Simulation summary

LDA (VWN) gives HfNi₂Al₅ (space group I4/mmm, no. 139) (-4.5% (001) biaxial strain, out-of-plane dimension fixed) a N(E) within ~0.2 eV of EF of 0.253 states/eV per atom.
PET-MAD-S 1.6+D3(BJ) (machine-learned potential) gives CuAl₂PS₂ (space group I4̄m2, no. 119) (remark: without LO-TO splitting) a highest optical phonon frequency at Γ of 464 cm⁻¹.
r2SCAN meta-GGA gives Fe₃Co₃Ni (space group I4mm, no. 107) an average volume per atom of 11.2 Å³/atom.
PET-OMat-S (machine-learned potential) predicts that NbMnPt₄Al₂ (space group P4/mmm, no. 123) (remark: not the ground state) has a θD from the mean sound velocity of 276.5 K.
DFT (PBEsol) predicts that RbMgCuTe₂ (space group I4̄m2, no. 119) (+3% [110] uniaxial strain, lateral dimensions fixed) has an electron band mass of 0.16 m0.
DFT (PBEsol) gives CrB₃ (space group R3̄m, no. 166) (same cell size and shape as MoB₃) a Hill-averaged shear modulus GH of 142.1 GPa, a Young's modulus E in the Hill approximation of 319.4 GPa, a C11 of 433.1 GPa, a C12 of 80.18 GPa, a C13 of 48.40 GPa and a C33 of 177.0 GPa.
SevenNet-l3i5 (machine-learned potential) gives CoPt₂PdSi₄ (space group Pm, no. 6) a bulk modulus of 160 GPa.
r2SCAN meta-GGA gives BaCd₂P₂ (space group P3̄m1, no. 164) (+1.5% (112̄0) biaxial strain) a softest optical mode frequency at q = 0 (negative if unstable) of 67.18 cm⁻¹.
r2SCAN meta-GGA predicts that Fe₂PtAl₃ (space group P4/mmm, no. 123) (+2% [100] uniaxial strain, lateral dimensions fixed) has an average nearest-neighbor distance of 2.511 Å, a shortest Al–neighbor distance in the first coordination shell of 2.468 Å and a longest Al–X distance (X = first-shell neighbor) of 2.971 Å.
r²SCANh predicts that As₂S₃ (space group Pnma, no. 62) has a calculated band gap of 1.79 eV. When As2S3 (phase not stated) is measured, the band gap is 2.44 eV.
PBE+U gives Gd₃Cu₃Ga₈ (space group Immm, no. 71) a formation energy per atom of -0.46 eV atom⁻¹.
Stillinger-Weber (force field) gives Zn5Hg2Se7 (space group R3m) (remark: without LO-TO splitting) a highest optical phonon frequency at Γ of 329 cm⁻¹.
DFT-LDA predicts that Pd3Si4 (space group R-3m) has a N(E) within ~0.2 eV of EF of 0.346 states/eV per atom.
SevenNet-0 (machine-learned potential) predicts that AsInPbCl₆ (space group P312, no. 149) has a formation energy per atom of -0.95 eV atom⁻¹.
DFT-LDA gives Ti₂FePtCo₂Al₂ (space group P4̄m2, no. 115) a N(E) within ~0.2 eV of EF of 0.629 states/eV per atom, a spin polarisation near the Fermi level of 9.28 % and a maximum atom-resolved spin moment of 0.571 μB.
MS-B86bl gives TiPtIn (space group P6₃/mmc, no. 194) a formation energy per atom of -0.63 eV atom⁻¹.
DFT (PBEsol) gives BaIrO₂ (space group Cmcm, no. 63) an average volume per atom of 16.8 Å³/atom.
DFT (PBEsol) predicts that BaTiPb2O6 (space group P4mm) has an electron band mass of 0.25 m0.
MACE-MPA-0 (machine-learned potential) gives Sc₆TiV₃Ag₂ (space group I4mm, no. 107) (remark: not the ground state; without LO-TO splitting) a highest optical phonon frequency at Γ of 209 cm⁻¹.
HSE06 hybrid DFT gives Ni₄IrCu₂ (space group C2/m, no. 12) a formation energy per atom of 0.17 eV atom⁻¹.
PET-MAD-S 1.6 (machine-learned potential) gives NiPd₂CuSn₄ (space group C2/m, no. 12) (+1.2% strain applied along the [001] axis) an average volume per atom of 19.0 Å³/atom.
DFT-LDA gives SrRu₂O₆ (space group P6₃/mcm, no. 193) an average volume per atom of 13.0 Å³/atom.
rev-vdW-DF2 gives I (space group I4/mmm, no. 139) (at 4 gigapascals) an average volume per atom of 32.7 Å³/atom. Measurements on I (Cmce) at ambient pressure find a volume of 42.63 Å³/atom (diffraction).
HSE03+SOC gives Au₃Ni₄In₂ (space group C2/m, no. 12) (+2% (001) biaxial strain) a N(E) within ~0.2 eV of EF of 0.403 states/eV per atom.
DFT (PBEsol) gives CoPd (space group R3̄m, no. 166) (at 6 gigapascals) a M_orb for the most magnetic atomic species of 0.097 μB.
SOGGA gives In₄AlN₄Sb (space group R3m, no. 160) (-1% (0001) biaxial strain) a N(E) within ~0.2 eV of EF of 0.161 states/eV per atom.
mTASK predicts that Ba2ScBiSn2O9 (space group Cmmm) has an E_onset (α = 10 μm⁻¹) of 3.921 eV, a R at 589 nm of 13.31 %, a real part of the complex refractive index at 589 nm of 2.149, a k (589 nm) of 0.000, a real part of the complex refractive index at 193 nm of 1.837 and a k (193 nm) of 1.040.
HSE06 hybrid DFT predicts that BaYCo₂O₅ (space group P4/mmm, no. 123) (ferromagnetic) has a maximum atom-resolved spin moment of 2.923 μB.
rSCAN predicts that Cs₂YScSe₄ (space group P3̄m1, no. 164) (remark: doubtful: it includes the strain energy of another functional's geometry) has a formation energy per atom of -1.91 eV atom⁻¹.
PBEsol+D3(BJ) predicts that In2AlP2As (space group I4/mmm) has a formation energy per atom of -0.12 eV atom⁻¹.
DFT (PBEsol) gives Rh₆CuNiGa₈ (space group I4/mmm, no. 139) an average volume per atom of 13.2 Å³/atom.
DFT-LDA predicts that MgCd3Zn2S6 (space group P3m1) has an electron band mass of 0.15 m0.